Calculated properties

1. tetragonal GaZn2Ag2 in P4/mbm: DFT (r2SCAN) Im ε_inter at ħω = 0.5 eV 99, Im ε_inter at ħω = 0.75 eV 75, Im ε_inter at ħω = 1 eV 85, Im ε_inter at ħω = 1.25 eV 61, Im ε_inter at ħω = 1.5 eV 42, Im ε_inter at ħω = 2 eV 17
2. tetragonal ZnCu2Sc3 in P4/mmm: DFT (r2SCAN) calculated bandgap 0.0 eV
3. doubly ordered perovskite WNiYNaO6: r2SCAN+U me* (DOS) 12 m₀, Nc at 300 K 1.1e+21 per cm³, splitting between the lowest CB and the next like-spin CB 0.00 eV, hole effective mass 5.8 m₀, density of states effective mass of holes 5.9 m₀, effective valence band density of states (300 K) 3.6e+20 per cm³
4. monoclinic Cu4Pt2Pd3 in C2/m: DFT (r2SCAN) (ρλ)_max (worst transport axis) 14.8 ×10⁻¹⁶ Ω m²
5. C14H8S4 in P-1: r2SCAN+rVV10 formation energy 0.1 eV per atom
6. tetragonal Pt4Ni3Hf in I4/mmm: DFT (r2SCAN) (ρλ)_max (worst transport axis) 20.3 ×10⁻¹⁶ Ω m², spin polarization of the current 13 %
7. Rh2S3 in R-3c: DFT (r2SCAN) volume per atom 16 Å^3/atom [experimental value: Rh2S3 (Pbcn): volume 15.54 Å³/atom (diffraction)]
8. tetragonal CoMnScGe2 in I-4m2: DFT (r2SCAN) Js 0.60 T, spin polarization ratio at the Fermi level 36 %
9. orthorhombic Zr5Sb in Cmmm: DFT (r2SCAN) elastic constant C11 124 GPa, elastic constant C12 70.0 GPa, elastic constant C13 110 GPa, elastic constant C22 148 GPa, elastic constant C23 71.8 GPa, elastic constant C33 125 GPa
10. rhombohedral AuCoS2 in R-3m: DFT (r2SCAN) formation energy -0.4 eV per atom
11. Bi3GaSe6 in Cmc21: r2SCAN+rVV10 band gap pressure coefficient 23.3 meV/GPa, calculated change in band gap per unit volumetric strain -1.18 eV, calculated dE_g^dir/d ln V -2.91 eV, bulk modulus of elasticity 50.9 GPa
12. orthorhombic FeMn5Ta6 in Immm: DFT (r2SCAN) Vzz(Fe) 0.77 ×10²¹ V/m², quadrupole asymmetry parameter for iron 0.04